DFT results

With HSE, we obtain for Lu2Si2Se7 (space group C2/m) a mass density of 5.242 g/cm3, an average nearest-neighbour interatomic distance of 2.354 angstrom, a cell length a of 9.055 angstrom, a cell parameter along the b axis of 11.22 angstrom, a c of 6.118 angstrom and a conventional unit cell angle β of 102.3 deg.
With r²SCAN, we obtain for La2NiPtGa4Al8 (space group I4/mmm) a mass density of 5.790 g/cm3, an average nearest-neighbour interatomic distance of 2.556 angstrom, a cell length a of 6.000 angstrom, a c of 16.35 angstrom and an average of the 8 shortest interatomic distances from the Ni site of 2.460 angstrom.
As measured, Ba3P2O8 (R-3m) has a density of 5.25 g/cm³ and a = 5.602, c = 20.988 Å (300 K, diffraction). With HSE, we obtain for Ba3P2O8 (space group R-3m) a mass density of 5.214 g/cm3, an average nearest-neighbour interatomic distance of 1.799 angstrom, a cell length a of 5.619 angstrom, a c of 21.04 angstrom and an average of the 4 shortest interatomic distances from the P site of 1.542 angstrom.
With GGA-PBEsol, we obtain for Co4Au (space group I4/m) (spins alternating (001) planes) a mass density of 12.68 g/cm3 and an average nearest-neighbour interatomic distance of 2.397 angstrom.